Formula, Symmetry, System, Theory, Remark, Result, experiment
Rh2Pt9Au, #123, -, DFT (PBEsol), -, density of states within about 0.4 eV of the Fermi level 1.500 states/eV per atom, -
B4PAsSb2, I-42m, "neutral Sb vacancy, 32-atom cell, from the pure elements", DFT (PBEsol), -, defect formation energy 4.59 eV, -
Co4PdAl5, #123, "(110) surface, 7.9 Å film", MACE-MPA-0 (machine-learned potential), -, surface energy 1.83 J/m², -
HfZrTiSiO8, #82, -, HSE06 hybrid DFT, -, calculated band gap 4.87 eV, -
CrB-type SrGe, #63, "(001) surface, 6.2 Å film", vdW-DF3-opt2, doubtful: it includes the strain energy of another functional's geometry, surface energy 0.80 J/m², -
Hf3ZrO, #221, -, DFT (PBEsol), -, energy of formation -1.10 eV per atom, -
AuAg3In, #160, "(11-20) surface, 8.9 Å film", DFT-LDA, doubtful: it includes the strain energy of another functional's geometry, surface energy 1.16 J/m², -
Ca2MgSi2O7, #113, "substitutional Cu impurity at the Mg site, 1 in 4", HSE06 hybrid DFT, -, calculated widest gap near the Fermi level 4.433 eV; calculated gap between filled and empty levels 4.433 eV; net spin moment of the cell 1 μB; largest spin moment on one atom 0.781 μB, "undoped Ca2MgSi2O7 (P-421m): optical gap = 7.0 eV (roughly, between 10 K and room temperature, from the excitation spectra of Eu²⁺)"
Ba2In2Bi2P, #12, "substitutional Sb impurity at the Bi site, 1 in 8", BEEF-vdW, doubtful: it includes the strain energy of another functional's geometry, substitution energy -0.07 eV, -
Nb3N2, R-3c, "neutral H interstitial, 40-atom cell", DFT (PBEsol), -, density of states within about 0.4 eV of the Fermi level 0.460 states/eV per atom, -
Sc4Sb2AsTe, #10, "substitutional Ga impurity at the Sc site (next to 2 As, 3 Sb and 1 Te), 1 in 16", HSE06 hybrid DFT, -, density of states within about 0.4 eV of the Fermi level 0.197 states/eV per atom, -
Co2AlSi, #225, "neutral Si-on-Co antisite defect, 32-atom cell, from the pure elements", PET-OMat-S (machine-learned potential), -, defect formation energy 2.81 eV, -
TiNbMo2, #225, "neutral Ti-on-Nb antisite defect, 32-atom cell, from the pure elements", r2SCAN meta-GGA, -, defect formation energy 0.27 eV, -
In2Sb2SeS, #6, -, r2SCAN+D3(BJ), -, mean electron mass 0.49 electron masses, -
ScPtAgZn, F-43m, -, r2SCAN+rVV10+SOC, -, calculated band gap 0.00 eV, -
ScSiSe3, #148, "freestanding sheet, 1 layer", r2SCAN+D3(BJ), -, energy of formation -1.16 eV per atom, -
Ag4Zn, #12, "substitutional Au impurity at the Ag site (next to 8 Ag and 4 Zn), 1 in 28", PET-MAD-S 1.6 (machine-learned potential), -, substitution energy -0.31 eV, -
CsKNH5, Cm, -, PET-MAD-S 1.6 (machine-learned potential), -, energy of formation -0.24 eV per atom, -
La2MoO6, I41/acd, "Ru substituting for Mo, 1 in 4", WC, -, calculated gap between filled and empty levels 0.465 eV, -
Sr2FeAlO6, P4/mmm, "neutral Al vacancy, 40-atom cell", PBEsol+DMFT, -, largest lasting moment of a d shell in the paramagnet 2.927 μB; largest instantaneous moment of a d shell 3.186 μB, -
Y4RhNi, #15, "(001) surface, 10.1 Å film", DFT (PBEsol), -, density of states within about 0.2 eV of the Fermi level 0.998 states/eV per atom, -
TiAu3Zn2, P4/mmm, -, r2SCAN meta-GGA, -, lattice constant a 3.067 Å; lattice constant c 10.26 Å, -
Cd6S5Se, #8, "neutral S monovacancy (site 2 of 5), 36-atom cell, from the pure elements", r2SCAN meta-GGA, -, defect formation energy 3.01 eV, -
PtNi4, #87, "(110) surface, 4.0 Å film", DFT-LDA, -, net moment 0.61 μB per atom, -
K2Hf2Br5Cl, #38, -, DFT (PBEsol), -, energy of formation -1.40 eV per atom, -
ZrNbNiP, #11, "(010) surface, 5.3 Å film", HISS, -, calculated band gap 0.00 eV, -
Cd4HgSeTe4, #44, "(100) surface, 9.1 Å film", optB88-vdW, -, ionization potential 5.42 eV, -
Hf2SeSTe2, #12, -, MS1, doubtful: it includes the strain energy of another functional's geometry, energy of formation -1.14 eV per atom, -
Fe5Ni7, #12, "(100) surface, 15.8 Å film", HSE06 hybrid DFT, doubtful: it includes the strain energy of another functional's geometry, surface energy 1.81 J/m², -
TiCrCo2, P4/mmm, "neutral Ti vacancy, 32-atom cell, from the pure elements", GAM, doubtful: it includes the strain energy of another functional's geometry, defect formation energy 4.77 eV, -
PtCu5, #10, "(001) surface, 18.7 Å film", r2SCAN meta-GGA, -, mean distance to the nearest neighbour 2.524 Å; distance between the film's outermost nuclei 16.73 Å; shortest distance between two atoms 2.492 Å, -
Pt4Ni4Ga, -, "(100) film, about 8 Å thick (on the ordered crystal's own axes)", HSE06 hybrid DFT, -, calculated band gap 0.00 eV, -